Simulation summary

TiTaW2 [F-43m] | r²SCAN (remark: without LO-TO splitting) | highest zone-center phonon frequency: 262 cm⁻¹
NbNi [P4/mmm], on the lattice of VNi | HISS (remark: without LO-TO splitting) | highest zone-center phonon frequency: 354 cm⁻¹
As2Se3 [C2/m], +3% uniaxial strain along [100], other dimensions held | PET-OMat-S+D3(BJ) (machine-learned potential) (remark: without LO-TO splitting) | highest zone-center phonon frequency: 246 cm⁻¹
MgZr2Rh [P4mm], +0.5% uniaxial strain along [110] | PET-OMAD-S (machine-learned potential) (remark: without LO-TO splitting) | highest zone-center phonon frequency: 300 cm⁻¹
Cs4Cu3Ag [Pmm2] | r²SCAN (remark: without LO-TO splitting) | highest zone-center phonon frequency: 209 cm⁻¹
Ag2Al [Cmc2_1] | MACE-MPA-0 (machine-learned potential) (remark: without LO-TO splitting) | highest zone-center phonon frequency: 233 cm⁻¹
stannite-type Cu2ZnSnS4, +0.75% uniaxial strain along [100] | r²SCAN (remark: without LO-TO splitting) | highest zone-center phonon frequency: 348 cm⁻¹ [observed: unstrained Cu2ZnSnS4 (I-4): highest zone-centre phonon 352 cm⁻¹ (single crystal, polarised Raman scattering)]
ordered Mg0.5Hg0.5SiAs1.5P0.5 [P1] | PET-OMAD-S+D3(BJ) (machine-learned potential) (remark: without LO-TO splitting) | highest zone-center phonon frequency: 469 cm⁻¹